HSE06 run on triclinic NaIBr3 (P-1, no. 2), (100) facet, 11.1 Å thick layer finished: computed minimum direct energy gap = 2.407 eV
HSE06 run on Ga3NPSb (Cm), (010) surface, 5.6 Å film finished: computed minimum direct energy gap = 1.416 eV
optB88-vdW run on LiZrRhSn (F-43m), (110) surface, 4.5 Å film (remark: doubtful: the gap is so narrow that the bands may be crossed or inverted) finished: computed minimum direct energy gap = 0.296 eV
r2SCAN run on monoclinic tungsten dichloride dioxide (Cc, no. 9), isolated sheet, 1-layer-thick film finished: computed minimum direct energy gap = 2.614 eV [experiment: bulk WO2Cl2 (Cc): band gap 2.8 eV (UV-vis diffuse reflectance)]
HSE06 run on tetragonal InAlSb2 (P-4m2, no. 115) finished: computed minimum direct energy gap = 1.150 eV
HSE12s run on tetragonal Cd5STe4 (I-4m2, no. 119), (100) facet, 9.0 Å thick layer finished: computed minimum direct energy gap = 2.049 eV
HSE06 run on monoclinic Mg2Nb2O7 (C2/m, no. 12), (110) facet, 10.4 Å thick layer finished: computed minimum direct energy gap = 4.893 eV
HSE06+D3 run on monoclinic SiSSe (P2_1/c, no. 14) finished: computed minimum direct energy gap = 3.939 eV
optB88-vdW run on orthorhombic Li5NBr2 (Immm, no. 71), (010) facet, 14.9 Å thick layer finished: computed minimum direct energy gap = 1.411 eV
HSE06 run on HgZnSe2, slab model of the (100) surface, ~11 Å thick ({10-10} of the parent hexagonal lattice) finished: computed minimum direct energy gap = 1.747 eV
PBEsol run on monoclinic cobalt phosphoselenide (P2_1/c, no. 14), (100) facet, 11.1 Å thick layer finished: computed minimum direct energy gap = 0.215 eV
r2SCAN+D3(BJ) run on orthorhombic CdHg4S2Se3 (Imm2, no. 44), (010) facet, 8.5 Å thick layer finished: computed minimum direct energy gap = 0.978 eV